Task: estimate the PBE result for Ni8CN [P4/mmm] (magnetic moments reversed on every other (100) plane) (remark: doubtful).
Answer: magnetic moment 0.25 μ_B/atom

Task: estimate the PBE result for cubic Ba2BiTaO6 [Fm-3m] (-0.5% biaxial strain in the (110) plane).
Answer: calculated energy band gap 2.60 eV
In the lab, Ba2BiTaO6 (R-3) shows a band gap of 3.2 eV (film, 40 nm, optical absorption).